First-principles data

ordered MgAl1.5Ga0.5Te4 [C2] / DFT-LDA (remark: doubtful: it includes the strain energy of another functional's geometry) / formation enthalpy -0.50 eV/atom
intermetallic ScPt5Zn4 [P4/mmm] / DFT (PBEsol) / bulk elastic modulus 193 GPa
Hf3TiMo2C4N2 [C2] / r2SCAN+SOC (remark: doubtful: it includes the strain energy of another functional's geometry) / formation enthalpy -0.99 eV/atom
Y3MnAl3Ge2 [P-62m] / SevenNet-0 (machine-learned potential) / bulk elastic modulus 77 GPa
CaMnF6 (calcium manganese fluoride) [C2/m] / PET-OMat-S (machine-learned potential) / mean atomic volume 16.4 Å³ per atom
intermetallic Ti3Nb2Cr2 [C2/m] / DFT (r2SCAN) / average bond length from Ti to its 2 closest atoms 2.647 Å
Sc6O [P-31m] / DFT (r2SCAN) / mean density of states in a window of roughly ±0.4 eV centred on EF 1.355 states/eV per atom
BaMg2Zn2Ge2 (barium magnesium zinc germanide) [R-3m], Sb atom occupying a Ge lattice site, 1 of 8 replaced / DFT (r2SCAN) (remark: doubtful) / ΔE_sub -0.06 eV
Mg3Ta6O11 (magnesium tantalum oxide) [P-3m1], Se atom occupying an O lattice site (next to 4 Ta), 1 of 22 replaced / DFT (PBEsol) / calculated HOMO-LUMO gap 0.000 eV
NbPtGe [Pnma], (010) surface, 5.9 Å film / hybrid DFT (HSE06) / calculated energy gap 0.00 eV; vs lab value: bulk NbPtGe (Pnma): band gap = 0 eV (metallic, no gap)
GeBi2S4 [R-3m], two-dimensional structure, 1-layer slab / hybrid DFT (HSE06) / ionization potential (IP) 6.50 eV
intermetallic CrRh [Cmmm] / vdW-DF-C09 / mean density of states in a window of roughly ±0.2 eV centred on EF 1.035 states/eV per atom / mean carrier speed at the Fermi energy 2.770 10⁵ m/s
CsGaBiH (cesium gallium bismuth hydride) [P3m1] / DFT (r2SCAN) / lowest ω_opt(Γ) (< 0 if imaginary) 57.00 cm⁻¹
Cu4ZrS4 (copper zirconium sulfide) [I-42m], (001)-oriented surface, thickness t = 21.4 Å / MACE-MPA-0 (machine-learned potential) / surface formation energy 0.29 J/m2
ScAgTiS4 [Imma], Sb substituting for Ti, 1 in 4 / DFT (r2SCAN) (remark: doubtful) / net spin magnetic moment per cell 0.121 μB / largest atomic spin magnetic moment 0.028 μB
Na3Ca2TaO6 (sodium calcium tantalum oxide) [Fddd], Cl atom occupying an O lattice site (site 1 of 2), 1 of 12 replaced / DFT (r2SCAN) / ΔE_sub 4.10 eV
Sr2Ir2GaSi (strontium iridium gallium silicide) [P4mm], Al atom occupying a Si lattice site, 1 of 4 replaced / hybrid DFT (HSE06) / mean density of states in a window of roughly ±0.4 eV centred on EF 0.381 states/eV per atom
ordered Y3GeSe1.5S0.5 [P-1], neutral Se vacancy defect (site 2 of 2), 36-atom host supercell / hybrid DFT (HSE06) / mean density of states in a window of roughly ±0.4 eV centred on EF 0.266 states/eV per atom
FeRh4Si2 (iron rhodium silicide) [R-3m], (10-11)-oriented surface, thickness t = 10.4 Å / rMS-RPBEl / mean density of states in a window of roughly ±0.2 eV centred on EF 0.514 states/eV per atom / spin polarization near the Fermi level -0.93 % / largest atomic spin magnetic moment 3.166 μB
Y2Rh3Si [R-3m], neutral Si vacancy, 24-atom cell / HISS / mean density of states in a window of roughly ±0.4 eV centred on EF 0.353 states/eV per atom
YAl4Sn [F-43m], neutral Y-on-Sn antisite, 48-atom cell, from the pure elements / DFT (PBEsol) / E_form -2.10 eV
BaV2CoO8 (barium vanadium cobalt oxide) [P-3], (10-10)-oriented surface, thickness t = 13.4 Å / r2SCAN+rVV10 / ionization potential (IP) 7.31 eV
FeAsSe [P21/c], (100) surface, 10.7 Å film / hybrid DFT (HSE06) / calculated energy gap 1.01 eV; vs lab value: bulk FeAsSe (arsenopyrite type, P21/c): band gap = 0.6 eV (ceramic, thermal gap, from data at 600-900 K, resistivity versus temperature)
InAlGaBP4 [Pm] / DFT (PBEsol) / bulk elastic modulus 86 GPa
Te2As2S [P-1], two-dimensional structure, 2 layers thick / r2SCAN+D3(BJ)-ATM / EA 4.95 eV
intermetallic Ti2WAgAl8 [P4mm] / DFT-LDA / mean density of states in a window of roughly ±0.4 eV centred on EF 0.573 states/eV per atom / largest atomic spin magnetic moment 0.000 μB
LuF3 [Pm-3m], neutral Cu interstitial, 32-atom cell / DFT (r2SCAN) (remark: doubtful: two programs disagree under PBEsol) / largest atomic spin magnetic moment 0.556 μB
ordered Sn0.5Ge0.5Se2 [P2_1/m] / r2SCAN+D3(BJ) / mean atomic volume 24.5 Å³ per atom
intermetallic Zr2Pd9Al [P4/mmm], neutral Al-on-Zr antisite, relative to the pure elements, supercell of 24 atoms / BEEF-vdW (remark: doubtful: it includes the strain energy of another functional's geometry) / E_form 0.79 eV
intermetallic La2PtGa(010) surface [P2_1/m], thickness t = 13.0 Å / hybrid DFT (HSE06) / mean density of states in a window of roughly ±0.2 eV centred on EF 0.812 states/eV per atom
BiPbAsO5 [P-1] / DFT (PBEsol) / mean atomic volume 15.9 Å³ per atom
Nb2Rh5Pt5 [C2/m] / hybrid DFT (HSE06) (remark: doubtful: it includes the strain energy of another functional's geometry) / formation enthalpy -0.56 eV/atom